Simulation summary

| Crystal | Space group | System | Functional | Remark | Result | lab value |
|---|---|---|---|---|---|---|
| hexagonal YInO<sub>3</sub> | P6<sub>3</sub>cm, #185 | r2SCAN-D4 optimized structure | r2SCAN | - | electronic part of the relative permittivity (ε<sub>el</sub>) 4.05 | - |
| GdPd | Cmcm | - | vdW-DF2 | in its own antiferromagnetic order | magnetization M 0.00 μB/atom | - |
| NaSmP<sub>2</sub>S<sub>6</sub> | P2<sub>1</sub>/c, #14 | - | PBE | 4f levels left out | calculated bandgap energy 2.77 eV | - |
| Hf<sub>3</sub>Ge<sub>2</sub> | P4/mbm, #127 | - | r2SCAN+D4 | - | E<sub>f</sub> -0.77 eV/atom | - |
| NaCl-type CaTe | - | - | BEEF-vdW | - | unit-cell parameter a 6.454 Å | a = 6.358 Å (cubic) |
| Mn<sub>4</sub>Nb<sub>2</sub>O<sub>9</sub> | P-3c1, #165 | - | RPBE | of the electrons alone, at long wavelengths | refractive index 2.59; birefringence δ 0.142 | - |
| Sr(N3)2 | Fddd | - | r2SCAN+D3 | - | atomic volume 14.7 A^3/atom | - |
| Heusler Rh<sub>2</sub>MnSn | Fm-3m, #225 | - | PBE+D3 | - | Rh spin moment 0.00 μB; Mn spin moment 3.69 μB | - |
| filled skutterudite CeFe4P12 | - | - | rev-vdW-DF2 | - | shear modulus (isotropic average) 136 GPa; polycrystalline elastic modulus E 319 GPa; isotropic transverse contraction ratio 0.173; elastic constant C<sub>11</sub> 359 GPa; elastic constant C<sub>12</sub> 64.4 GPa; elastic constant C<sub>13</sub> 64.4 GPa | - |
| Gd<sub>3</sub>Ga<sub>5</sub>O<sub>12</sub> garnet | - | - | r2SCAN+D3 | - | v<sub>L</sub> 6.41 km s⁻¹; shear-wave speed 3.50 km s⁻¹; characteristic Debye temperature Θ 511 K | longitudinal speed of sound = 6.393 km/s (garnet, single crystal, 298 K, Hill average of single-crystal constants, adiabatic, ultrasonic pulse), transverse speed of sound = 3.529 km/s (garnet, single crystal, 298 K, Hill average of single-crystal constants, adiabatic, ultrasonic pulse), Debye temperature = 515 K (garnet, from elastic constants) |
| β-Bi<sub>2</sub>Mo<sub>2</sub>O<sub>9</sub> | - | - | r2SCAN+D3 | D3 may have made this false; the highest of several in any direction | longitudinal-optical (LO) phonon frequency at the Brillouin zone center 926 cm-1 | - |
| orthorhombic Ag<sub>2</sub>CrO<sub>4</sub> | - | geometry optimized with r2SCAN | an optimally tuned hybrid with spin-orbit coupling | - | calculated bandgap energy 3.26 eV | band gap = 1.82 eV (orthorhombic, powder, UV-vis diffuse reflectance) |
| rutile MnF<sub>2</sub> | P4<sub>2</sub>/mnm, #136 | - | PBE+D3 | D3 may have made this false | electronic part of the relative permittivity (ε<sub>el</sub>) 2.90 | electronic permittivity = 2.25 (rutile, single crystal, along c, infrared reflectivity) |
| honeycomb Li<sub>2</sub>IrO<sub>3</sub> | - | - | vdW-DF2 | - | E<sub>f</sub> -1.70 eV/atom | - |
| chalcopyrite AgInSe<sub>2</sub> | I-42d, #122 | - | HSEsol | - | calculated bandgap energy 0.85 eV | band gap = 1.23 eV (chalcopyrite, 100 K, optical absorption) |
| szomolnokite (FeSO<sub>4</sub>·H<sub>2</sub>O) | - | - | vdW-DF3-opt2 | in its own antiferromagnetic order | magnetization M 0.00 μB/atom | - |
| CdSb | Pbca, #61 | - | r2SCAN | - | E<sub>f</sub> -0.11 eV/atom | formation enthalpy = -15.1 kJ/mol (298 K) |
| perovskite KNiF<sub>3</sub> | Pm-3m, #221 | - | revPBE+D3 | - | atomic volume 13.4 A^3/atom | - |
| NaCl-type HfC | - | - | vdW-DF2 | - | shear modulus (isotropic average) 166 GPa; polycrystalline elastic modulus E 397 GPa; isotropic transverse contraction ratio 0.195; elastic constant C<sub>11</sub> 445 GPa; elastic constant C<sub>12</sub> 103 GPa; elastic constant C<sub>13</sub> 103 GPa | shear modulus = 186 GPa (average shear modulus), Young's modulus = 461 GPa (room-temperature experiment of Brown et al. 1966), Poisson's ratio = 0.17 (298 K, approximate value), C11 = 500 GPa (B1 NaCl, 298 K), C12 = 114 GPa (B1 NaCl, 298 K) |
| Ce<sub>2</sub>O<sub>3</sub> | P-3m1, #164 | - | vdW-DF-cx | - | Ce spin moment 0.80 μB | - |
| InVO4 | Cmcm | - | LAK | - | unit-cell parameter a 5.776 Å; b-axis lattice constant 8.566 Å; lattice parameter c 6.701 Å | a = 5.758, b = 8.53, c = 6.587 Å (powder X-ray diffraction, on the paper's own axes) |
| HoPt<sub>2</sub> | Fd-3m, #227 | - | OFR2 | - | unit-cell parameter a 7.577 Å | a = 7.586 Å (diffraction) |
| L12 ScAl<sub>3</sub> | Pm-3m, #221 | - | LAK | - | unit-cell parameter a 4.097 Å | a = 4.103 Å (L12 ordered cubic, 300 K) |
| orthorhombic CaTa<sub>2</sub>O<sub>6</sub> | - | - | HSEsol | of the electrons alone, at long wavelengths | refractive index 2.07; birefringence δ 0.152 | - |
| cubic GaSb | - | - | PBE | - | unit-cell parameter a 6.215 Å | a = 6.095 Å (zincblende) |
| Cs<sub>2</sub>Hg<sub>6</sub>S<sub>7</sub> | P4<sub>2</sub>nm, #102 | - | r2SCAN | - | atomic volume 28.1 A^3/atom | volume = 27.62 Å³/atom (215 K, diffraction) |
| WOCl<sub>4</sub> | I4, #79 | - | PBE | - | unit-cell parameter a 9.645 Å; lattice parameter c 3.994 Å | a = 8.48, c = 3.99 Å |
| Fe<sub>2</sub>As | P4/nmm, #129 | - | vdW-DF-cx | - | E<sub>f</sub> -0.11 eV/atom | - |
| antifluorite Na<sub>2</sub>Te | - | at the r2SCAN+rVV10 geometry | G0W0 from r2SCAN | - | calculated minimum direct energy gap 4.01 eV | - |
| orthorhombic ZnGeN<sub>2</sub> | - | - | OFR2 | - | E<sub>f</sub> -0.33 eV/atom | - |
| arcanite (K<sub>2</sub>SO<sub>4</sub>) | - | - | r2SCAN | - | shear modulus (isotropic average) 18.5 GPa; polycrystalline elastic modulus E 47.1 GPa; elastic constant C<sub>11</sub> 62.7 GPa; elastic constant C<sub>12</sub> 23.4 GPa; elastic constant C<sub>13</sub> 21.7 GPa | shear modulus = 17.4 GPa, Young's modulus = 44.1 GPa |
| LiN<sub>3</sub> | C2/m, #12 | - | r2SCAN0 | - | K<sub>0</sub> 41 GPa | bulk modulus = 19.1 GPa (equation of state) |